Simulation summary

NaCl-type strontium monosulfide
functional: DFT (r2SCAN)
computed direct band gap: 3.237 eV
measured: smallest direct gap = 4.83 eV (NaCl type, single crystal, 2 K, direct gap at X point)

α-molybdic anhydride (Pnma)
functional: GLLB-SC
computed direct band gap: 4.123 eV
measured: MoO3 (orthorhombic alpha-MoO3, Pnma): smallest direct gap = 3.2 eV (nanostructure, diffuse reflectance spectroscopy)

Rh2O3(II)-type diindium trioxide
functional: PBE0@PBE
computed direct band gap: 3.163 eV
measured: In2O3 (cubic bixbyite, Ia-3): band gap = 2.7 eV (single crystal, photoemission)

Ta2O5 (Pmmn), (010) surface, 6.5 Å film
functional: DFT-PBEsol
computed direct band gap: 2.895 eV
measured: bulk Ta2O5 (Amm2): band gap = 4.0 eV (powder, diffuse reflectance)

CdTe, (10-10) film, about 12 Å thick
functional: DFT-PBEsol
computed direct band gap: 1.234 eV

ZB gallium monoarsenide(110) slab, 10.1 Å slab
functional: PBE+D3(BJ)
computed direct band gap: 1.018 eV
measured: bulk GaAs (sphalerite, F-43m): band gap = 1.43 eV (at Γ)

Bi3SbSeTe5 (Cm), sheet, 2 layers
functional: rVV10
computed direct band gap: 0.465 eV

InGaO3(0001) slab (R-3), 4.7 Å slab
functional: HSE06@PBE
computed direct band gap: 2.958 eV
measured: bulk InGaO3 (β-Ga2O3 type, C2/m): band gap = 3.3 eV (approximate)

GaPN2O(010) slab (Cm), 13.2 Å slab
functional: PBE0@PBE
computed direct band gap: 5.377 eV

FeAsS (iron arsenide sulfide) (P2_1/c)
functional: r2SCAN+rVV10
computed direct band gap: 1.089 eV
measured: band gap = 0.78 eV

LiBeAs(100) slab (P4/nmm), 14.9 Å slab
functional: hybrid DFT (HSE06)
computed direct band gap: 2.221 eV

TaNbO5(010) slab (P2_1/m), 3.9 Å slab
functional: HSE06@PBE
computed direct band gap: 4.771 eV

ordered Hf0.5Zr0.5O2 (P2_1/m)
functional: DFT (LDA)
computed direct band gap: 4.215 eV

Ga2AlP3(11-20) slab (P3m1), 3.8 Å slab
functional: DFT-PBE
computed direct band gap: 2.161 eV

wurtzite ZnTe (P63mc), (10-10) surface, 11.1 Å film
functional: PBE0@PBE
computed direct band gap: 3.269 eV
measured: ZnTe (P63mc): band gap = 2.3 eV (nanostructure, micro-photoluminescence of single nanowires at room temperature)

Bi3Sb3Se4Te5 (Cm), 2D sheet, layer number N = 1
functional: rVV10
computed direct band gap: 0.972 eV